Simulation summary

At the PBEsol+SOC level, Ni4BaO8 [R-3m] shows a net magnetization of 0.2 Bohr magnetons per atom.

At the DFT-PBEsol level, Zr4Ir4FeCoNi2Al4 [I-42m] (+1.5% biaxial strain in the (001) plane) shows a net magnetization of 0.1 Bohr magnetons per atom.

According to MS1, Fe7Co [Fm-3m] (remark: doubtful: the cells may be in different spin or electronic states, so their differences needn't come from the stated change) has a net magnetization of 0.2 Bohr magnetons per atom.

At the HISS level, C4H14I2CoN2O6 [P21/c] shows a net magnetization of 0.1 Bohr magnetons per atom.

According to PBEsol+D3(BJ), Cu4U2Sb5 [I4/mmm] has a net magnetization of 0.3 Bohr magnetons per atom.

According to DFT-PBEsol, TaV2MoO6 [R3] (remark: doubtful: the cells may differ in a second way, such as a distortion that only some of them made, so their differences needn't come from the stated change) has a net magnetization of 0.3 Bohr magnetons per atom.

According to DFT (r2SCAN), CoGeO3 [Cmcm] (remark: not the ground state) has a net magnetization of 0.6 Bohr magnetons per atom.

At the DFT-PBEsol level, AgCr2S4 [Fd-3m] (noncollinear tetrahedral spin configuration) shows a net magnetization of 0.0 Bohr magnetons per atom.

According to N12, FeCoRuGe [P3m1] (P3m1 order with 33% unlike pairs) has a net magnetization of 1.1 Bohr magnetons per atom. In the lab, FeCoRuGe (F-43m) shows a saturation moment per atom of 1.25 μB (5 K, isothermal magnetisation).

At the hybrid DFT (HSE06) level, MnLiSbO [Pmma] shows a net magnetization of 0.0 Bohr magnetons per atom.

At the PBEsol+SOC level, FeCuCaGe2 [I-4m2] (remark: not the ground state) shows a net magnetization of 0.4 Bohr magnetons per atom.

According to HISS, CrIn [Fd-3m] has a net magnetization of 0.0 Bohr magnetons per atom.

According to PBE+U, Fe2MnRb3F9 [P4/mmm] has a net magnetization of 0.3 Bohr magnetons per atom.

At the DFT-PBEsol level, Ni4Co3Fe3 [P3m1] shows a net magnetization of 1.4 Bohr magnetons per atom. Experimentally, Ni4Co3Fe3 (alloy, Fm-3m) has a saturation moment per atom of 1.459 μB (saturation magnetisation from 60-300 K extrapolated to 0 K).

According to PBEsol+SOC, MnRbC3N3 [Fm-3m] has a net magnetization of 0.1 Bohr magnetons per atom.

According to DFT-PBEsol, SnU [R-3m] (uniaxial strain ∥ [0001]: +2.4%, transverse dimensions constant) has a net magnetization of 1.1 Bohr magnetons per atom.

At the DFT-PBEsol level, In5ReCe [P4/mmm] shows a net magnetization of 0.1 Bohr magnetons per atom.

According to BLYP, TiFe3Tl2 [P4/mmm] (remark: doubtful) has a net magnetization of 0.9 Bohr magnetons per atom.

At the DFT-PBEsol level, fcc cobalt shows a net magnetization of 1.6 Bohr magnetons per atom. Measurements on it find a saturation moment per atom of 1.7 μB (close-packed cubic).

According to PBEsol+SOC, L21 AlCo2Mn (under biaxial strain of +0.75% in the (001) plane) has a net magnetization of 1.0 Bohr magnetons per atom. As measured, AlCo2Mn (Fm-3m) has a net moment of 1 μB/atom (at 4.2 K, by magnetometry, on a polycrystal).

At the DFT-PBEsol level, B2 FeCo shows a net magnetization of 2.3 Bohr magnetons per atom. As measured, FeCo (Pm-3m) has a saturation moment per atom of 2.35 μB (CuZn type, 0 K, ordered state).

According to TM, Au7V5 [C2/m] (remark: doubtful) has a net magnetization of 0.2 Bohr magnetons per atom.

According to DFT (r2SCAN), Cu4Ni3Ru [Cmm2] has a net magnetization of 0.4 Bohr magnetons per atom.

At the HLE17 level, 2H-cuprous chromite (↑↑↓↓ spin order) shows a net magnetization of 0.0 Bohr magnetons per atom.

According to DFT-PBEsol, Fe2LaBaO6 [P4/mmm] has a net magnetization of 0.7 Bohr magnetons per atom.

According to TASK, GaAu3Mn [P21/m] (ferromagnetic) has a net magnetization of 0.9 Bohr magnetons per atom.

At the HISS level, PuSi3 [P4/mmm] shows a net magnetization of 0.0 Bohr magnetons per atom.

According to PBEsol+SOC, IrFeMoGe [F-43m] (remark: not the ground state) has a net magnetization of 0.6 Bohr magnetons per atom.

At the PBEsol+SOC level, RuSrBa2S6 [R-3] shows a net magnetization of 0.3 Bohr magnetons per atom.

At the DFT-PBEsol level, alpha-nickel molybdate shows a net magnetization of 0.3 Bohr magnetons per atom.

At the r2SCAN+rVV10 level, CoLa2PbSrTe2O12 [R3] (in the BaSrLa2CoTe2O12 lattice) shows a net magnetization of 0.2 Bohr magnetons per atom.

At the mBEEF level, copper metasilicate [Pmma] (-2.4% (001) biaxial strain, out-of-plane dimension fixed) (remark: not the ground state) shows a net magnetization of 0.2 Bohr magnetons per atom.